formula & space group & system & method & remark & result & lab value \\
\hline
SbSn$_2$ & #3 & lattice fixed to that of PbSn$_2$ & DFT (r2SCAN) & doubtful & density of states within about 0.4 eV of the Fermi energy 0.484 states/eV per atom & - \\
Ti4S7Se & P3m1 & on the lattice of Sn4S7Se & LAK & - & calculated lowest direct bandgap 0.434 eV & - \\
Sc3CoC4 & Immm & - & DFT (PBEsol) & - & atomic volume 10.8 Å^3/atom & volume 11.11 Å³/atom (293 K, diffraction) \\
Zr$_3$Si$_3$N$_8$ & #174 & - & DFT (PBE) & - & calculated VBM–CBM gap 2.09 eV & - \\
ilmenite-type SnMnO$_3$ & #148 & uniaxial strain ε = +1.5% along [1-100] & DFT (PBEsol) & - & lattice parameter a 5.410 Å; c 14.37 Å; density 6.130 g/cm³; mean nearest-neighbor separation 2.061 Å; minimum first-shell coordination distance d$_{min}$ of Sn 2.049 Å; maximum first-shell Sn–neighbour separation r$_{max}$ 2.141 Å & unstrained SnMnO3 (R-3): a = 5.359, c = 14.505 Å (diffraction) \\
NbRuPb$_2$O$_6$ & #123 & - & DFT (PBE) & - & atomic volume 13.2 Å^3/atom & - \\
In6TeSSe4 & Cm & -2.4% biaxial strain in the (001) plane & SevenNet-l3i5+D3(BJ) (machine-learned potential) & - & atomic volume 27.1 Å^3/atom & - \\
CoNa2GeO4 & Pmn2_1 & +2% biaxial strain in the (100) plane & SevenNet-l3i5 (machine-learned potential) & - & strain energy E$_s$ 4.422 meV per atom; half-trace of the in-plane stress tensor (compression negative) 2.528 GPa & - \\
Hg2STe & Cm & - & DFT (r2SCAN) & - & ⟨d$_{NN}$⟩ (Hg site, 4-fold coordination) 2.717 Å & - \\
Ni$_3$Pt$_3$Pd$_2$ & #47 & - & EAM (force field) & - & K$_0$ 219 GPa & - \\
Na2InAlCl6 & P4/mmm & - & PET-MAD-S 1.6 (machine-learned potential) & - & formation enthalpy -1.42 eV/atom & - \\
NbZrPbBaO$_6$ & #216 & - & DFT (PBEsol) & - & density 7.500 g/cm³; mean nearest-neighbor separation 2.197 Å; lattice parameter a 8.209 Å; ⟨d$_{NN}$⟩ (Pb site, 12-fold coordination) 2.903 Å & - \\